Calculated properties

HSE06@PBE gives ordered InP0.75As0.25 in Cm, No. 8 a theoretical band gap of 1.02 eV. LDA gives wurtzite aluminum arsenide a theoretical band gap of 1.55 eV. As measured, AlAs (F-43m) has a band gap of 2.15 eV (300 K). r2SCAN+D3(BJ) gives InTe in P63/mmc (on the lattice of InSe) a theoretical band gap of 0.27 eV. In experiments on unstrained InTe (tetragonal TlSe-type, I4/mcm), the band gap is 0.4 eV (77 K, scanning tunnelling spectroscopy). PBE predicts that Ti4Ta3VC8 in C2/m, No. 12 (+1.2% axial strain in the [001] direction) has a theoretical band gap of 0.00 eV. PBE predicts that Hf3SnO8 in Pmm2 (+2% uniaxial strain along [100]) has a theoretical band gap of 2.55 eV. PBE predicts that Ta2WGe6 in C222, No. 21 (with the lattice vectors of V2WGe6) has a theoretical band gap of 0.00 eV. PBEsol predicts that TaNbV2O10 in P4 (+2.25% shear strain between [100] and [001]) has a theoretical band gap of 1.68 eV. r2SCAN+D4 predicts that Mg14CdSb in P-6m2, No. 187 has a theoretical band gap of 0.00 eV. r2SCAN gives AgNi in P4/mmm, No. 123 (-2.4% axial strain in the [001] direction) a theoretical band gap of 0.00 eV. r2SCAN gives ice VIII (water) in I4_1/amd, No. 141 ((001) plane strained biaxially by +1%) a theoretical band gap of 5.86 eV. Experimentally, unstrained H2O (ice, P63/mmc) has an optical gap of 7.4 eV (ultraviolet absorption edge). PBEsol gives germanium carbide (GeC) in P6_3mc, No. 186 (with the lattice vectors of SiC) a theoretical band gap of 2.13 eV. GW (G0W0@PBEsol) predicts that wurtzite magnesium telluride in P6_3mc, No. 186 (under uniaxial strain of +2.4% in the [0001] direction, other dimensions fixed) has a theoretical band gap of 3.34 eV. In experiments on unstrained MgTe (β, wurtzite, P63mc), the band gap is 3.49 eV (direct). GLLB-SC gives β-tridymite silica ((10-10) plane strained biaxially by -0.8%) a theoretical band gap of 10.19 eV. When unstrained SiO2 (amorphous, fused silica) is measured, the band gap is 9.0 eV (298 K). PBEsol gives hexagonal lanthanum oxide in P-3m1, No. 164 a theoretical band gap of 3.77 eV. In experiments on it, the band gap is 5.7 eV. BLYP predicts that Sr2TiNbO6 in I4/m, No. 87 ((001) plane strained biaxially by +3%) has a theoretical band gap of 0.00 eV. PBEsol gives SbAlN2 in Pmc21 a theoretical band gap of 0.97 eV. B3LYP predicts that PbZrO2Se in P4/mmm, No. 123 (at 20 GPa) (remark: doubtful: the cells may differ in a second way, such as a distortion that only some of them made, so their differences needn't come from the stated change) has a theoretical band gap of 1.93 eV. LDA gives MgO in F-43m a theoretical band gap of 3.72 eV. When MgO (Fm-3m) is measured, the band gap is 7.83 eV. r2SCAN predicts that RuCo3Si8 in R-3m, No. 166 (+2.4% equibiaxial strain in (0001), other strain components zero) has a theoretical band gap of 0.00 eV. HSEsol predicts that ordered CdSe0.5Te0.5 in P3m1, No. 156 has a theoretical band gap of 0.86 eV. PBE0 predicts that silver bismuth sulfide (AgBiS2) in R-3m, No. 166 has a theoretical band gap of 1.53 eV. When AgBiS2 (cubic distorted rocksalt, Fm-3m) is measured, the optical gap is 0.9 eV (bulk). GW (G0W0@PBE) gives wurtzite gallium nitride in P6_3mc, No. 186 ((11-20) plane strained biaxially by -1.5%) a theoretical band gap of 3.19 eV. Experimentally, unstrained GaN (P63mc) has a band gap of 3.5 eV (bulk). PBEsol predicts that a two-dimensional (2D) nanosheet of SbGaSe2Te (+1% in-plane biaxial strain) (remark: doubtful: the gap is so narrow that the bands may be crossed or inverted) has a theoretical band gap of 0.09 eV. PBEsol predicts that ordered Mg0.25Zn0.75O in P3m1, No. 156 ((11-20) plane strained biaxially by +2.4%) has a theoretical band gap of 0.98 eV. Experimentally, Mg0.25Zn0.75O (alloy, P63mc) has a band gap of 3.83 eV (film, optical absorption).